Simulation summary

| Crystal | Symmetry | Case | Functional | Result | expt. |
|---|---|---|---|---|---|
| ordered Ba2In0.5Ga2.5Si | Imm2, orthorhombic | - | PET-OMat-S (machine-learned potential) | highest zone-centre vibration of the computed cell 257.3 cm⁻¹ | - |
| HgRb2SiSe4 | I-42m, tetragonal | - | PET-OMat-S (machine-learned potential) | bulk modulus 18 GPa | - |
| ordered Mg0.75Hg0.25S | Cmmm, orthorhombic | +3.6% shear, axes [100] and [010] | HISS | calculated band gap 1.58 eV | - |
| SnSrLi2Te2Se2 | Fmm2, orthorhombic | - | MACE-MPA-0 (machine-learned potential) | transverse speed of sound in a polycrystal 1.617 km/s; elastic Debye temperature 174.9 K | - |
| W3SiGe5 | C2, monoclinic | - | r2SCAN meta-GGA | volume 14.8 Å³/atom | - |
| cubic Laves phase Pd2Sr | - | - | optB86b-vdW | volume 20.1 Å³/atom | volume = 19.97 Å³/atom (diffraction) |
| ZrV2B6 (zirconium vanadium boride) | P6/mmm, hexagonal | using the NbV2B6 cell parameters | DFT (PBEsol) | resistivity from phonons at 300 K (in the basal plane) 8.410 μΩ cm; resistivity from phonons at 300 K (along c) 6.825 μΩ cm; electron-phonon coupling constant λ 0.250; electrons' mean free path at 300 K 13.05 nm | - |
| Zn4Au4MgLiBa2 | C2/m, monoclinic | - | r2SCAN+rVV10 | energy of formation -0.52 eV/atom | - |